* V6IrNi (Pm-3): LDA volume 12.4 Å³/atom
* 1T-HfSe2 (P-3m1): r²SCAN+rVV10 volume 25.2 Å³/atom
* SiPb (Iba2): r2SCAN volume 27.3 Å³/atom
* Zn2LaS3 (P-3m1): r²SCAN+SOC volume 19.3 Å³/atom
* Ba2Sr2Cd4Si3Ge (I4mm): LDA volume 25.4 Å³/atom
* rocksalt burnt lime (Fm-3m), at 12 GPa: r²SCAN+D4 volume 12.6 Å³/atom [lab value: CaO (Fm-3m) at ambient pressure: volume = 13.97 Å³/atom (293 K, diffraction)]
* Cs2TlCl3 (Immm), -0.75% biaxial strain in the (001) plane: HSE06 volume 40.1 Å³/atom
* NiAs-type MgSe (P63/mmc): r2SCAN volume 20.5 Å³/atom
* Ga2NP (R3m), +3% biaxial strain in the (0001) plane: HISS volume 16.0 Å³/atom
* Fe6ZnSi (P4/mmm): PBEsol (remark: doubtful: it relaxed to a cell whose proportions differ from the given one's by over 8%) volume 11.0 Å³/atom
* GaAl3Sb3As (Pmm2), +0.75% biaxial strain in the (100) plane: PBEsol volume 27.7 Å³/atom
* La4S2TeSeH4 (C2/m): r2SCAN volume 19.8 Å³/atom
* Hf3NbAl2C2 (P3m1): r2SCAN volume 16.0 Å³/atom
* Cs2CdCl3I (I4mm): PET-MAD-S 1.6 (machine-learned potential) volume 36.9 Å³/atom
* Sr2CuZn (R3m), +2.4% uniaxial strain along [11-20]: PET-MAD-S 1.6 (machine-learned potential) volume 33.4 Å³/atom
* chalcopyrite zinc tin nitride, -1% biaxial strain in the (001) plane: PBEsol volume 13.3 Å³/atom
* Mg2Zn2S3Te (Amm2): MS-PBEl volume 23.9 Å³/atom
* Rb2K2HgP2 (R-3m): BLYP volume 40.7 Å³/atom
* β-beryllium monoxide, -1% biaxial strain in the (110) plane: Tersoff (force field) volume 7.8 Å³/atom [lab value: unstrained BeO (P42/mnm): volume = 6.97 Å³/atom (diffraction)]
* cesium lithium yttrium bromide (Fm-3m): PBE0 volume 34.4 Å³/atom
* Sr5MgO6 (C2/m), +1% biaxial strain in the (100) plane: PBEsol volume 15.8 Å³/atom
* Ti2Pt2SnSi (P-4m2): r2SCAN volume 18.3 Å³/atom
* Sb2AsS2 (C2/m): rVV10 volume 25.7 Å³/atom [lab value: volume = 24.04 Å³/atom (diffraction)]
* In2Ga2N3As (P3m1): PBEsol volume 16.0 Å³/atom
* FePtAgNi5 (P4/mmm): PBEsol volume 11.9 Å³/atom
* Sr2AuO2F (R-3m): PBEsol volume 18.8 Å³/atom
* α-elemental tantalum: r²SCAN+SOC volume 18.0 Å³/atom [lab value: volume = 18.06 Å³/atom (diffraction)]
* ZnSnSbP (Cc): B3LYP volume 28.2 Å³/atom
* Al2Ir (Pmmm): PBEsol volume 14.1 Å³/atom
* Zr3N (R-3c): PBEsol volume 17.7 Å³/atom
* HfPtSSe3 (P3m1): LDA volume 21.3 Å³/atom
* spinel titanium disulphide, -0.75% biaxial strain in the (110) plane: HSE06 volume 19.3 Å³/atom [lab value: unstrained TiS2 (C2/m): volume = 39.12 Å³/atom (diffraction)]